{"compound": "6H-SrIrO3(100) slab", "space_group": "C2/c, monoclinic", "method": "DFT-r2SCAN", "E_surf [J m⁻²]": 1.10}
{"compound": "Ba2SrWO6(110) slab", "space_group": "C2/m, monoclinic", "method": "DFT-r2SCAN", "remark": "on (110), with the saddle 0.09 eV below the gas", "DFT-r2SCAN reaction barrier for H2 dissociation starting from the free molecule and clean surface [eV]": 0}
{"compound": "ScAuGe", "space_group": "P63mc, hexagonal", "method": "DFT-r2SCAN", "incompressibility [GPa]": 112}
{"compound": "ThTaGe2(103) slab", "space_group": "Pnma, orthorhombic", "method": "r2SCAN+rVV10", "E_vac − E_F [eV]": 3.97}
{"compound": "orthorhombic germanium monosulfide", "space_group": "Pnma, orthorhombic", "method": "optB86b-vdW", "V/N [Å³/atom]": 20.7, "experiment": "volume 20.54 Å³/atom (diffraction)"}
{"compound": "Ca4Ti3SnSi4O20", "space_group": "P-1, triclinic", "method": "DFT-r2SCAN", "heat of formation [eV/atom]": -3.18}
{"compound": "herzenbergite (tin monosulfide)", "method": "optB86b-vdW", "magnetic moment [Bohr magnetons per atom]": 0.00}
{"compound": "Sn(SCN)F", "space_group": "Pnma", "system": "interstitial Zn", "method": "r2SCAN+rVV10, against HSE06's band edges", "donor ionisation energy (E_C − E_D) [eV]": 1.73, "distance of the deepest charge transition level from the closer band edge [eV]": 1.73}
{"compound": "CuHg2AlS4", "space_group": "I-4, tetragonal", "method": "HISS", "calculated HISS band gap [eV]": 1.82, "calculated excess of the smallest direct bandgap over the fundamental bandgap at the HISS level [eV]": 0.00}
{"compound": "Nb5V2", "space_group": "I4/mmm, tetragonal", "method": "DFT-r2SCAN", "incompressibility [GPa]": 146}
{"compound": "In5SnSb3Te", "space_group": "C2221, orthorhombic", "method": "DFT-HSE06", "calculated smallest valence-to-conduction band separation at the same k-point [eV]": 0.32, "calculated E_gap with SO coupling [eV]": 0.09}
{"compound": "ZnSc6S4(131) slab", "space_group": "C2/m, monoclinic", "method": "DFT-r2SCAN", "E_ad (intact NH3, r2SCAN) [eV]": -0.95}
{"compound": "Hf2TiN", "space_group": "C2221, orthorhombic", "method": "DFT-r2SCAN", "crystallographic density D_x [g/cm^3]": 10.73, "energy relative to competing phases [meV atom⁻¹]": 51, "cohesion energy [eV/atom]": 6.58, "density of states at the Fermi level [per eV per atom]": 0.28}
{"compound": "SrMg9Ag3", "space_group": "C2/m, monoclinic", "method": "DFT-r2SCAN", "heat of formation [eV/atom]": -0.13}
{"compound": "BaAu5", "space_group": "P6/mmm, hexagonal", "system": "compare: mixture", "method": "RPBE against the same mixture relaxed again", "RPBE energy relative to the mixture of competing phases [meV atom⁻¹]": -36}
{"compound": "MnFe2Co3", "space_group": "P4/mmm, tetragonal", "method": "OFR2", "largest atomic magnetic moment [μB]": 3.15, "magnetic polarization J [T]": 2.39, "abs((N_↑ − N_↓)/(N_↑ + N_↓)) at E_F [%]": 46, "ferromagnetic stabilization energy relative to the lowest competing magnetic order [meV per magnetic atom]": 151}